GeTiO3 (#148), sheet, layer count 2 | rVV10 | electron affinity 3.9 eV
WSiC2 (#160) | revPBE | electronic DOS in a window of about ±0.4 eV centered on the Fermi energy 0.401 states/eV per atom
ZnSnO3 (C2/m), (100) surface, 6.3 Å film | PBE | surface formation energy 0.6 J/m2
AlIn3P4 (#38) | PET-OMAD-S (machine-learned potential) | ω_max(Γ) of the simulation cell 386.9 1/cm
RuHfBa2O6 (#123) | SevenNet-0 (machine-learned potential) (remark: not the ground state) | elastic tensor component C44 74.12 GPa | ν_VRH 0.285
Al2GaSb3(11-20) surface (#156), thickness t = 8.7 Å | PBEsol | electron affinity 4.2 eV
MoGe(001) surface (#198), thickness t = 7.4 Å | PBEsol | mean nearest-neighbor separation 2.509 angstrom | film thickness (nucleus to nucleus) 6.109 angstrom | shortest interatomic contact 2.469 angstrom
Li4ClF3 (#221) | r2SCAN | calculated band gap E_g 8.5 eV
2H-MoS2 (P63/mmc), neutral Mo vacancy, 24-atom cell | LDA (remark: doubtful: the moment doesn't fit the electron count, so bands are partly filled on this k-mesh) | M_tot per cell 1.866 μ_B | highest spin moment of any atom 0.244 μ_B
InGaAsBi (#25), +2.4% (100) epitaxial strain, {100} in tetragonal indexing | RPBE | electronic DOS in a window of about ±0.4 eV centered on the Fermi energy 0.166 states/eV per atom
ferroelectric LiTaO3 (R3c), neutral Ta-on-Li antisite, 40-atom cell, from the pure elements | WC (remark: doubtful: it includes the strain energy of another functional's geometry) | energy of formation 3.8 eV
E-phase NiTiSi | r2SCAN | volume per atom 13 Å³/atom; vs experiment: volume 13.19 Å³/atom (diffraction)
Ge5SiN8 (#166), neutral O interstitial (O_i), supercell of 28 atoms | HSE06@PBE | calculated largest E_g near the Fermi energy 2.557 eV | calculated energy separation between the highest filled and lowest empty states 2.557 eV
RuB2 (Pmmn), neutral B vacancy, 24-atom cell | LDA | electronic DOS in a window of about ±0.4 eV centered on the Fermi energy 0.213 states/eV per atom
1T-niobium(IV) sulfide | PBE+D3(BJ) | E_form -1.2 eV per atom; vs experiment: NbS2 (phase not stated): formation enthalpy -356 kJ/mol (298.15 K)
Cd3SSe2 (#156), Li replacing Cd (LiCd) (site 6 of 6), 1-in-18 replacement | PBEsol | cell length a 4.213 angstrom | c-axis lattice parameter 20.85 angstrom | average distance from the dopant site to its 4 nearest neighbors 2.499 angstrom | relative change in volume per atom -1.366 %
SnZr2HfS8 (#8), sheet, 1-layer slab | PET-OMat-S+D3(BJ) (machine-learned potential) | energy of cleavage 0.4 J/m2
AgTcO4 (I41/a) | HSE06 | calculated largest E_g near the Fermi energy 2.177 eV | calculated energy separation between the highest filled and lowest empty states 2.177 eV
SnGeSbGaTe5 (P3m1) | rev-vdW-DF2 (remark: doubtful: it includes the strain energy of another functional's geometry) | E_form -0.2 eV per atom
NbAsP (#12) | PBE | cell length a 9.127 angstrom | lattice constant b 3.336 angstrom | c-axis lattice parameter 7.752 angstrom | angle between the a and c axes of the conventional cell 118.3 degrees
gamma-gallium monoselenide (#160), sheet, layer count 3 | r2SCAN+D3(BJ) (remark: doubtful) | electron affinity 3.9 eV; vs experiment: GaSe (phase not stated): electron affinity 3.35 eV
CdZnTe2 (#26) | PBE0@PBE | calculated band gap E_g 2.5 eV
1T-HfS2 (P-3m1), sheet, 1 layer | MS2 | E_vac − E_VBM 6.6 eV
ReMoS4 (#12) | PBE+D3(BJ) | average layer-to-layer distance 6.022 angstrom
Al3ZnNi3Fe (#99) | SevenNet-0 (machine-learned potential) | volume per atom 12 Å³/atom
HgCd2STe2(010) surface (#44), thickness t = 4.5 Å | PET-MAD-S 1.6 (machine-learned potential) | surface formation energy 0.2 J/m2
VCoSi (F-43m), (110) surface, 11.5 Å film | PBE | workfunction 4.4 eV
2H-CdI2 (P-3m1), sheet, 4 layers | PBE+D3(BJ) | E_vac − E_VBM 6.2 eV
Mg2ZnO3 (P2/m), neutral Zn-on-Mg antisite (site 3 of 3), 48-atom cell, from the pure elements | BLYP | energy of formation 3.1 eV
rock salt tin antimonide(001) surface (#225), thickness t = 12.2 Å | PBEsol | workfunction 4.6 eV
dicopper antimonide, (100) film, ~8 Å thick, outermost Cu replaced by Au | r2SCAN | electronic DOS in a window of about ±0.2 eV centered on the Fermi energy 0.306 states/eV per atom
NbTaC2 (#166), neutral C monovacancy (VC) (next to 3 Nb and 3 Ta), 32-atom cell, μ_i = μ_i(pure element) | PBE | energy of formation 0.4 eV